{"compound": "B1 silver bromide", "method": "r2SCANh", "highest phonon at Γ with LO-TO splitting [cm⁻¹]": 129, "LO phonon at Γ [cm⁻¹]": 129, "lab value": "zone-centre LO phonon = 135 cm⁻¹ (NaCl type, infrared reflectivity oscillator fit)"}
{"compound": "monoclinic Na2Zn3(SeO3)4", "space_group": "C2/c", "method": "SCAN", "lattice constant a [Å]": 12.099, "lattice constant b [Å]": 6.689, "lattice constant c [Å]": 14.535, "cell angle β [degrees]": 90.42}
{"compound": "Rb3Sb2Br9", "space_group": "P-3m1", "system": "on the r2SCAN+rVV10 structure", "method": "DD-r2SCANH with spin-orbit coupling", "calculated least direct gap [eV]": 2.91, "lab value": "optical gap = 2.48 eV (at an unstated temperature)"}
{"compound": "tetragonal cobalt(II) fluoride", "space_group": "P42/mnm", "method": "DFT-LDA", "lattice constant a [Å]": 4.773, "lattice constant c [Å]": 2.789, "lab value": "a = 4.695, c = 3.182 Å (diffraction)"}
{"compound": "monoclinic BeAlSiO4(OH)", "space_group": "P21/c", "method": "B3LYP", "calculated band gap [eV]": 7.77}
{"compound": "cubic rhodium triantimonide", "space_group": "Im-3", "method": "r2SCANh", "elastic constant C33 [GPa]": 203, "elastic constant C44 [GPa]": 56.6, "elastic constant C66 [GPa]": 56.6}
{"compound": "β-LiAl", "space_group": "Fd-3m", "method": "PBE0", "lattice constant a [Å]": 6.326, "lab value": "a = 6.37 Å (δ, cubic)"}
{"compound": "zinc-blende copper(I) chloride", "method": "MS2", "elastic constant C33 [GPa]": 61.2, "elastic constant C44 [GPa]": 11.0, "elastic constant C66 [GPa]": 11.0, "lab value": "C44 = 13.6 GPa (single crystal, 300 K)"}
{"compound": "half-Heusler TiPtSn", "system": "based on the r2SCAN crystal structure", "method": "diffusion Monte Carlo", "cohesive energy [eV per atom]": 5.27}
{"compound": "orthorhombic La3CuO2S3", "space_group": "Pnma", "method": "B3LYP", "formation energy [eV/atom]": -2.68}
{"compound": "half-Heusler LuPtBi", "space_group": "F-43m", "method": "rVV10", "volume [Å³/atom]": 25.5}
{"compound": "cubic Laves phase NbCr2", "method": "HSEsol", "lattice constant a [Å]": 6.822, "lab value": "a = 6.95 Å (MgCu2 type)"}